r²SCAN predicts that ordered InP0.5As0.5 in P3m1, trigonal (under biaxial strain of +1% in the (0001) plane) has a theoretical smallest direct gap of 0.405 eV.
When ZnSe0.5Te0.5 (alloy, F-43m) is measured, the band gap is 2.3 eV. B3PW91 predicts that ordered ZnSe0.5Te0.5 in P3m1, trigonal has a theoretical smallest direct gap of 1.681 eV.
Experiment gives MnO2 (P42/mnm) a band gap of 0.26 eV (powder). r²SCAN predicts that rutile manganese dioxide has a theoretical smallest direct gap of 0.249 eV.
LDA (VWN) gives YLuSe2F2 in R-3m a theoretical smallest direct gap of 2.573 eV.
r²SCAN gives Sc3Y2N5 in Immm a theoretical smallest direct gap of 0.944 eV.
PBE gives silver carbonate (Ag2CO3) in P2_1/m, monoclinic (shear strain of +2.4% between the [100] and [010] directions) a theoretical smallest direct gap of 1.191 eV.
r²SCAN predicts that MoSSe in P-3m1, trigonal has a theoretical smallest direct gap of 1.695 eV.
HSE06@PBE gives zirconium silicate (ZrSiO4) in P4/nbm, tetragonal (shear strain of +3% between the [100] and [001] directions) a theoretical smallest direct gap of 5.551 eV.
optB88-vdW predicts that Mo2SSe3 in Pmn21 (-2.4% biaxial strain in the (001) plane) has a theoretical smallest direct gap of 1.108 eV.
HSEsol gives Rb2TiCl4Br2 in Imm2 a theoretical smallest direct gap of 2.712 eV.
HSE06 predicts that ordered In0.5Ga0.5AlSe3 in Cm, monoclinic has a theoretical smallest direct gap of 1.412 eV.
HSEsol predicts that InAlO3 in R3, rhombohedral (at the lattice parameters of ScAlO3) has a theoretical smallest direct gap of 4.438 eV.
Experiment gives CdTe (F-43m) a band gap of 1.44 eV (298 K). PBE predicts that cubic cadmium telluride has a theoretical smallest direct gap of 0.564 eV.
PBE predicts that zinc blende Si0.5Ge0.5 in F-43m, cubic (under biaxial strain of +1.6% in the (001) plane) has a theoretical smallest direct gap of 1.337 eV.
LDA gives GeBiSb3Te7 in P3m1, trigonal (under biaxial strain of -2.4% in the (0001) plane) (remark: doubtful: the gap is so narrow that the bands may be crossed or inverted) a theoretical smallest direct gap of 0.244 eV.
r²SCAN predicts that Na2LaYO4 in C2/m (-3% uniaxial strain along [100], other dimensions held) has a theoretical smallest direct gap of 4.684 eV.